r²SCAN predicts that Pb$_3$Ge$_5$ (lead germanide) in R3m, rhombohedral has a volume of 28.4 Å³/atom. r²SCAN gives CaFe$_2$B$_2$ (calcium iron boride) in I4/mmm, tetragonal a bulk modulus of 94 GPa. r²SCAN predicts that KCd2Hg2As3 in R-3m has a volume of 27.0 Å³/atom. HISS predicts that L12 HfIr$_3$ has a volume of 15.1 Å³/atom. Measurements on HfIr3 (Pm-3m) find a volume of 15.13 Å³/atom (diffraction). HSE gives a 2D sheet of TiTe$_2$ (titanium telluride) (remark: doubtful: this k-mesh is coarse for a metal) a work function of 4.74 eV. GGA-PBEsol gives LiBSe$_2$ in I$\bar{4}$2d, tetragonal (uniaxial [001] strain of -1%) a calculated band gap of 1.79 eV. GGA-PBEsol gives Pt$_2$Ni intermetallic in Immm, orthorhombic ((110)-layered antiferromagnetic order) a volume of 13.6 Å³/atom. evGW0@r²SCAN gives Si$_2$H$_7$NS in Cc, monoclinic a calculated band gap of 5.18 eV. PET-MAD-S 1.6 (machine-learned potential) gives Si5GeSn4 in R3m a volume of 26.1 Å³/atom. GW (G0W0 from PBE) predicts that GaP (gallium phosphide) in R$\bar{3}$m, rhombohedral (sheared by +4.5% between the [11$\bar{2}$0] and [1$\bar{1}$00] axes) has a calculated band gap of 1.04 eV. Measurements on unstrained GaP (phase not stated) find a band gap of 2.26 eV (near room temperature). rSCAN predicts that MnCoFe2 in P4/mmm (-0.75% uniaxial strain along [001]) has a magnetic moment of 1.97 μB/atom. HSE06+D3 predicts that Sb4O2S2TeSe in P-1 (P-1 order with 100% unlike pairs) (remark: doubtful: the cells may differ in a second way, such as a distortion that only some of them made, so their differences needn't come from the stated change) has a calculated band gap of 1.31 eV. SG4 predicts that MoIr$_2$Co intermetallic in Cmcm, orthorhombic (+1.5% (001) biaxial strain) has a volume of 13.5 Å³/atom. BLYP gives BaBi$_2$ intermetallic in Fd$\bar{3}$m, cubic a volume of 40.1 Å³/atom. GGA-PBEsol predicts that Mg$_6$CuGa intermetallic in Amm2, orthorhombic has a volume of 19.4 Å³/atom. HSE06+D3(BJ) predicts that C4H4GaI3N2 in P-1 (+0.8% biaxial strain in the (001) plane) has a calculated band gap of 3.33 eV. HSE gives CsCdSbP$_2$ in C2/m, monoclinic a calculated smallest direct gap of 0.657 eV. HSE gives Ga$_3$Al$_2$AsNP$_3$ in C222$_1$, orthorhombic (+1% (001) biaxial strain) a calculated band gap of 1.86 eV. HSE predicts that beta-MoSi$_2$ (-1.5% [11$\bar{2}$0] uniaxial strain, lateral dimensions fixed) has an onset of strong absorption (10 per μm) of 1.729 eV, a reflectance at 589 nm of 50.14 %, a refractive index at 589 nm of 5.629, an extinction coefficient at 589 nm of 1.100, a refractive index at 193 nm of 3.290 and an extinction coefficient at 193 nm of 3.437. When unstrained MoSi2 (C11b, I4/mmm) is measured, the refractive index is 5.212 (single crystal, at 1239.8 nm, along c, ellipsometry). DFT-LDA gives B1 YSe (pressurized to 4.5 GPa) a volume of 21.4 Å³/atom. Experimentally, YSe (Fm-3m) at ambient pressure has a volume of 23.19 Å³/atom (diffraction). MACE-MPA-0 (machine-learned potential) predicts that In2GaP2As in Cm has an elastic Debye temperature of 280.7 K. r²SCAN gives V$_5$Ge$_3$ (vanadium germanide) in P6$_3$/mcm, hexagonal (remark: doubtful) a density of states within about 0.4 eV of the Fermi level of 0.693 states/eV per atom, a spin polarisation near the Fermi level of 13.65 % and a largest spin moment on one atom of 1.116 μB. r²SCANh predicts that WS$_2$F$_2$ in Cmcm, orthorhombic has a calculated smallest direct gap of 2.179 eV. r²SCAN+D4 predicts that CB$_4$Cl$_6$O in R3m, rhombohedral (pressurized to 1.5 GPa) has a volume of 19.3 Å³/atom. When CB4Cl6O (R3m) at ambient pressure is measured, the volume is 22.69 Å³/atom (292 K, diffraction).